Calculated properties

Mg$_2$LaYSc$_2$Pt$_4$ [C222] by HSE12s → volume 21 Å³ per atom
Fe3Se [Cmcm] by optPBE-vdW (remark: doubtful: it relaxed to a cell whose proportions differ from the given one's by over 8%) → volume 14 Å³ per atom
CaInAlSe$_4$ [I-4] by r²SCAN → volume 29 Å³ per atom
HfTi$_5$C$_3$ [P31m] by GFN1-xTB (tight binding) → volume 13 Å³ per atom
CuPt-ordered Ga2AsSb [R3m] by r²SCAN → volume 26 Å³ per atom
Fe$_2$CoIr$_6$ [P-31m] by optB88-vdW → volume 14 Å³ per atom
LaCuO2 [Pmma] by GGA-PBEsol → volume 16 Å³ per atom; vs lab value: LaCuO2 (R-3m): volume = 18.10 Å³/atom (diffraction)
Ca3SrO4 [Cmmm] by HSE → volume 15 Å³ per atom
Al$_2$In$_2$NAsSb$_2$ [Fmm2] by r²SCAN → volume 24 Å³ per atom
BaZrCu [P4/nmm] by optB88-vdW → volume 27 Å³ per atom
ZrSnPt$_3$Se$_{10}$ [P3m1], under 1.5 GPa pressure by rVV10 → volume 23 Å³ per atom
NiRh$_2$Ga$_3$ [P4/mmm] by GGA-PBEsol → volume 13 Å³ per atom
PdAg$_2$Br$_6$ [P-31m] by r²SCAN → volume 26 Å³ per atom
C$_2$F$_4$ (perfluoroethylene) [P2$_1$/c], under 3 GPa pressure by r²SCAN+D3(BJ) → volume 10 Å³ per atom
Cu$_2$CdGeS$_2$Se$_2$ [Fmm2], -2.4% equibiaxial strain in (001) by CAM-B3LYP → volume 22 Å³ per atom
PtN$_2$O$_2$ [R-3m], +3% equibiaxial strain in (0001) by rev-vdW-DF2 → volume 14 Å³ per atom
TiRh$_5$ [Cmmm], under 15 GPa pressure by vdW-DF3-opt2 → volume 13 Å³ per atom
Tl2H2I3Br [Fmm2], -1% biaxial strain in the (001) plane by HSE → volume 34 Å³ per atom
MgPb$_2$SSe$_2$ [P-3m1] by GGA-PBEsol → volume 25 Å³ per atom
Ca3SrTaNbO9 [P3m1] by GGA-PBEsol → volume 15 Å³ per atom
RbCl (rubidium chloride) [P6$_3$/mmc] by r²SCAN → volume 36 Å³ per atom; vs lab value: RbCl (Fm-3m): volume = 35.60 Å³/atom (diffraction)
ZrTiSnTe$_6$ [P3m1] by HSE06+D3(BJ) → volume 27 Å³ per atom
Ir$_2$CuAl [Fm-3m] by GGA-PBEsol → volume 13 Å³ per atom
ordered V$_5$In$_{0.5}$Ga$_{0.5}$ [C2/m], +1% equibiaxial strain in (100) by r²SCAN → volume 14 Å³ per atom